DFT results

1. Li$_2$V$_2$O$_5$F$_2$ in No. 9: r2SCAN electronic band gap at the r2SCAN level without SOC 2.47 eV
2. C$_{12}$H$_{36}$I$_4$O$_6$S$_6$Zn in No. 148: r2SCAN electronic band gap at the r2SCAN level without SOC 2.10 eV
3. Tl$_2$CdBr$_2$Cl$_2$ in No. 40: r2SCAN electronic band gap at the r2SCAN level without SOC 3.34 eV
4. CsRbSeO$_3$ in No. 164: r2SCAN electronic band gap at the r2SCAN level without SOC 4.64 eV
5. C$_{14}$H$_{12}$N$_2$O$_5$S in No. 4: r2SCAN electronic band gap at the r2SCAN level without SOC 2.55 eV
6. C14H14BrNO5 in P21: r2SCAN electronic band gap at the r2SCAN level without SOC 1.99 eV
7. Cs$_2$CuScI$_6$ in No. 225: r2SCAN electronic band gap at the r2SCAN level without SOC 1.78 eV
8. Sr2CaAsN in P4/mmm: r2SCAN electronic band gap at the r2SCAN level without SOC 0.58 eV
9. YScN$_2$ in No. 166: r2SCAN electronic band gap at the r2SCAN level without SOC 0.41 eV
10. AgNb$_3$O$_8$ in No. 8: r2SCAN electronic band gap at the r2SCAN level without SOC 2.18 eV
11. Pb$_2$B$_5$O$_9$I in No. 34: r2SCAN electronic band gap at the r2SCAN level without SOC 3.64 eV
12. SrSiN$_2$ in No. 64: r2SCAN electronic band gap at the r2SCAN level without SOC 3.15 eV [expt.: SrSiN2 (P21/c): band gap = 4.2 eV (powder, diffuse reflectance)]
13. C12H8Cl2N2 in P21/c: r2SCAN electronic band gap at the r2SCAN level without SOC 2.03 eV
14. AgPtO$_2$ in No. 10: r2SCAN electronic band gap at the r2SCAN level without SOC 0.64 eV
15. BaSrAuSb in No. 216: r2SCAN electronic band gap at the r2SCAN level without SOC 0.86 eV
16. Rb3Ac3HfO8 in R-3m: r2SCAN electronic band gap at the r2SCAN level without SOC 2.92 eV
17. Zn4B2S6O25 in P-3: r2SCAN electronic band gap at the r2SCAN level without SOC 5.62 eV
18. Li$_4$CuI$_5$ in No. 160: r2SCAN electronic band gap at the r2SCAN level without SOC 2.40 eV
19. C$_3$H$_9$In in No. 148: r2SCAN electronic band gap at the r2SCAN level without SOC 4.35 eV
20. C12H9CoO4 in C2/c: r2SCAN electronic band gap at the r2SCAN level without SOC 2.74 eV
21. C$_{17}$H$_{18}$OS$_2$ in No. 45: r2SCAN electronic band gap at the r2SCAN level without SOC 3.30 eV
22. K$_2$CaSnTe$_4$ in No. 121: r2SCAN electronic band gap at the r2SCAN level without SOC 1.33 eV
23. CsF₆LiPb in P312, No. 149: r2SCAN electronic band gap at the r2SCAN level without SOC 4.35 eV
24. Tl$_2$CdGeO$_4$ in No. 31: r2SCAN electronic band gap at the r2SCAN level without SOC 1.58 eV